Simulation summary

* CaIrO3-type MgGeO₃, In(Mg) center, 1 in 6: HSE06 hybrid DFT computed largest E_g near the Fermi energy 3.584 eV, computed occupied-unoccupied gap 0.000 eV [experiment: undoped MgGeO3 (Pbca): optical gap 5.68 eV (polycrystal, 295 K, diffuse reflectance)]
* thortveitite-type Sc₂Ge₂O₇ [C2/m], Nb(Ge) center, 1 in 6: DD-RSH-CAM computed largest E_g near the Fermi energy 4.448 eV, computed occupied-unoccupied gap 3.372 eV, total spin magnetic moment of the cell 1 μ_B, highest spin moment of any atom 0.503 μ_B
* GeBi2Te4 [R-3m], Ca substituting for Bi, 12.5% Ca: DFT-LDA computed largest E_g near the Fermi energy 0.629 eV, computed occupied-unoccupied gap 0.000 eV [experiment: undoped GeBi2Te4 (R-3m): band gap 0.2 eV (0 K)]
* MnBiVO5 [P-1], Sn substituting for V, 1 in 4: r2SCAN+rVV10 computed largest E_g near the Fermi energy 0.715 eV, computed occupied-unoccupied gap 0.715 eV [experiment: undoped MnBiVO5 (P-1): band gap 1.8 eV (powder, diffuse reflectance)]
* Ag1 Mn1 Na1 Te2 [P3m1]: r2SCAN0 (remark: not the ground state) computed largest E_g near the Fermi energy 2.366 eV, computed occupied-unoccupied gap 2.366 eV, highest spin moment of any atom 4.701 μ_B
* Cd1 P1 Sb1 Sn1 [P1], Pb(Sn) center, 1 in 10: GW (G0W0@r2SCAN) computed largest E_g near the Fermi energy 0.258 eV, computed occupied-unoccupied gap 0.258 eV
* Sn2TiO4 [P42/mbc]: DD-RSH-CAM computed largest E_g near the Fermi energy 2.328 eV, computed occupied-unoccupied gap 2.328 eV [experiment: band gap 1.5 eV (powder, surface photovoltage spectroscopy)]
* Al1 In1 N4 Sc1 Y1 [Cm], O(N) center (next to 2 Al, 1 In, 1 Sc and 2 Y), 1 in 16: r2SCAN meta-GGA computed largest E_g near the Fermi energy 1.811 eV, computed occupied-unoccupied gap 0.000 eV
* ordered In₀.₆₂₅Ga₀.₃₇₅P [R3m], Al(Ga) center (site 1 of 3), 11.1% Al: HSE06 hybrid DFT computed largest E_g near the Fermi energy 1.456 eV, computed occupied-unoccupied gap 1.456 eV
* Br3 Cs1 Cu1 [I4/mmm], neutral Vac(Br) center (site 2 of 2), 30-atom cell: HISS computed largest E_g near the Fermi energy 1.857 eV, computed occupied-unoccupied gap 0.576 eV, total spin magnetic moment of the cell 1 μ_B, highest spin moment of any atom 0.614 μ_B [experiment: undoped Br3 Cs1 Cu1 (orthorhombic, face-sharing octahedral dimers, C2221): band gap 1.8 eV (powder, 300 K, diffuse reflectance UV-Vis)]
* Ca2 O4 Sn1 [Pbam], Te(Ca) center, 1 in 8: HSE06 hybrid DFT computed largest E_g near the Fermi energy 2.695 eV, computed occupied-unoccupied gap 2.695 eV [experiment: undoped Ca2 O4 Sn1 (Pbam): band gap 5.05 eV]
* Cu1 In1 S3 Sr1 [Cmcm], Te(S) center (6-fold site), 1 in 18: SG4 computed largest E_g near the Fermi energy 0.437 eV, computed occupied-unoccupied gap 0.437 eV
* S3 Se7 Sn3 Zr2 [P1], neutral Vac(Se) center (site 4 of 7), 30-atom cell: HSE06+D3(BJ) computed largest E_g near the Fermi energy 0.893 eV, computed occupied-unoccupied gap 0.893 eV
* Ga3AlP4 [P-1], neutral Al vacancy, 32-atom cell: HSE06 hybrid DFT (remark: doubtful: a missing or small moment may come from starting with too little spin, or none) computed largest E_g near the Fermi energy 0.331 eV, computed occupied-unoccupied gap 0.000 eV, total spin magnetic moment of the cell 0.000 μ_B, highest spin moment of any atom 0.000 μ_B
* Cs1 Gd1 Mn1 Se3 [Cmcm]: HSE06 hybrid DFT (remark: not the ground state) computed largest E_g near the Fermi energy 2.107 eV, computed occupied-unoccupied gap 2.107 eV, highest spin moment of any atom 6.894 μ_B
* Ge2 N8 Si3 Zr1 [Cc]: TASK computed largest E_g near the Fermi energy 4.167 eV, computed occupied-unoccupied gap 4.167 eV
* CsRbTeSe [P3m1], neutral Te interstitial, 36-atom cell: HSE06 hybrid DFT computed largest E_g near the Fermi energy 1.377 eV, computed occupied-unoccupied gap 1.377 eV
* Hg3 Mg1 S6 Zn2 [Cm], neutral Vac(S) center (next to 3 Hg and 1 Zn), 36-atom cell: WC computed largest E_g near the Fermi energy 1.446 eV, computed occupied-unoccupied gap 1.446 eV
* As1 Cd3 I3 [Pm]: v2-sregTM computed largest E_g near the Fermi energy 1.233 eV, computed occupied-unoccupied gap 1.233 eV
* ordered In₀.₂₅Al₀.₇₅P₀.₅As₀.₅ [P3m1]: evGW@r2SCAN computed largest E_g near the Fermi energy 2.252 eV, computed occupied-unoccupied gap 2.252 eV
* K2IrF6 [P-3m1], neutral F interstitial, 27-atom cell: r2SCAN+D3(BJ)-ATM computed largest E_g near the Fermi energy 1.490 eV, computed occupied-unoccupied gap 0.568 eV
* In1 Sb5 Te9 [P3m1], Si(Sb) center (site 4 of 5), 6.67% Si: MN15 (remark: doubtful) computed largest E_g near the Fermi energy 0.229 eV, computed occupied-unoccupied gap 0.000 eV, total spin magnetic moment of the cell 0.500 μ_B, highest spin moment of any atom 0.039 μ_B
* Bi2 Cs5 Cu1 [R3̄m]: DFT (PBEsol) computed largest E_g near the Fermi energy 0.474 eV, computed occupied-unoccupied gap 0.474 eV
* Ca2 S4 Sn1 [Ama2], neutral Sᵢ center, 28-atom cell: HSE06 hybrid DFT computed largest E_g near the Fermi energy 3.164 eV, computed occupied-unoccupied gap 3.164 eV [experiment: undoped Ca2 S4 Sn1 (orthorhombic): band gap 2.32 eV]